First-principles data

Q: What does evGW@r²SCAN give for C2H4N2S2 [P21/c] (at 1 GPa)?
A: The calculated lowest direct band-gap energy E_dir is 4.611 eV.

Task: estimate the GW (G₀W₀@r²SCAN) result for monoclinic BeHg3Te5Zn [Pm] (-3% equibiaxial strain in (001), other strain components zero).
Answer: calculated lowest direct band-gap energy E_dir 0.842 eV

Q: What does AK13 give for triclinic CaGe4O10Sr [P1]?
A: The calculated lowest direct band-gap energy E_dir is 3.619 eV.

Task: estimate the HSE06+D3(BJ) result for triclinic C4H8N10O8 [P-1] (under biaxial strain of +1.5% in the (001) plane).
Answer: calculated lowest direct band-gap energy E_dir 3.805 eV

Q: What does HSE06 give for tetragonal AuCl6CuK2 [I4/mmm]?
A: The calculated lowest direct band-gap energy E_dir is 0.712 eV.

Q: What does rVV10 give for orthorhombic C2H2N2S2 [Pbca] (pressurized to 3 GPa)?
A: The calculated lowest direct band-gap energy E_dir is 2.496 eV.

Experiment gives KTaO3 (Pm-3m) a smallest direct gap of 4.35 eV (single crystal, spectroscopic ellipsometry).
Q: What does HSEsol give for cubic potassium metatantalate (KTaO3) [Pm-3m]?
A: The calculated lowest direct band-gap energy E_dir is 4.064 eV.

Measurements on unstrained CuNbO3 (C2/m) find a smallest direct gap of 2.09 eV (powder, diffuse reflectance).
Task: estimate the LDA result for monoclinic CuNbO3 [C2/m] (+1% [001] uniaxial strain).
Answer: calculated lowest direct band-gap energy E_dir 1.185 eV

Q: What does HSE06+D3(BJ) give for monoclinic CdMgO6Sn4 [Pm] (under biaxial strain of +2% in the (001) plane)?
A: The calculated lowest direct band-gap energy E_dir is 1.724 eV.

Task: estimate the HSE06 result for tetragonal Al4SiSnTe2 [I-4].
Answer: calculated lowest direct band-gap energy E_dir 1.566 eV and harmonic mean of the directional hole effective masses 0.242 mₑ

In experiments on unstrained ZnS (phase not stated), the hole mass is 0.59 m_e. In experiments on unstrained ZnS (β, zincblende, F-43m), the band gap is 3.84 eV.
Task: estimate the HSE06 result for 15R-zinc monosulfide (+0.75% [0001] uniaxial strain).
Answer: calculated lowest direct band-gap energy E_dir 3.299 eV, harmonic mean of the directional hole effective masses 0.486 mₑ, strain energy per atom 0.382 meV per atom and uniaxial tensile stress (negative in compression) 0.819 GPa

Q: What does r2SCAN give for trigonal As2BaO8Ti [P-3] (under biaxial strain of +1.5% in the (0001) plane)?
A: The calculated lowest direct band-gap energy E_dir is 3.374 eV.

Task: estimate the rVV10 result for C4H5IN2O [P-1].
Answer: calculated lowest direct band-gap energy E_dir 3.357 eV

In the lab, O2Sb2Se3Sr2 (P21/c) shows a band gap of 1.72 eV (powder, diffuse reflectance).
Q: What does HSE06 give for monoclinic O2Sb2Se3Sr2 [C2/m]?
A: The calculated lowest direct band-gap energy E_dir is 1.278 eV.

Q: What does mBEEF give for Pb2HgSe2Cl2 [C2/m]?
A: The calculated lowest direct band-gap energy E_dir is 2.214 eV.

Task: estimate the r2SCAN result for Cs2BaSrTe2F2 [P4mm] (at 1.5 GPa).
Answer: calculated lowest direct band-gap energy E_dir 1.404 eV

Task: estimate the HSE06 result for triclinic Al2Cu4In2S6SeTe [P1] (pressurized to 2 GPa).
Answer: calculated lowest direct band-gap energy E_dir 1.922 eV

Q: What does SCAN+rVV10 give for triclinic Cl4GaHg [P-1]?
A: The calculated lowest direct band-gap energy E_dir is 3.022 eV.

Task: estimate the B1WC result for Mg2SnO3 [P2/m] (remark: doubtful).
Answer: calculated lowest direct band-gap energy E_dir 0.692 eV and median optical transition energy 3.930 eV

Q: What does MVS give for Sc3Ag3Te2Se4 [C2/m]?
A: The calculated lowest direct band-gap energy E_dir is 1.402 eV.

Task: estimate the evGW0@r²SCAN result for orthorhombic MgSTe3Zn3 [Amm2] (-2% [100] uniaxial strain).
Answer: calculated lowest direct band-gap energy E_dir 1.713 eV

Task: estimate the HSE06 result for triclinic CdCu4S4Se4Si2Zn [P1] (-0.5% [010] uniaxial strain).
Answer: calculated lowest direct band-gap energy E_dir 1.961 eV

Task: estimate the HSE12s result for rhombohedral NiPtSi2Ti2 [R3m] (+2.4% [11-20] uniaxial strain).
Answer: calculated lowest direct band-gap energy E_dir 1.576 eV

Task: estimate the AM05 result for Mg3Y2LuN3O3 [C2/m].
Answer: calculated lowest direct band-gap energy E_dir 0.894 eV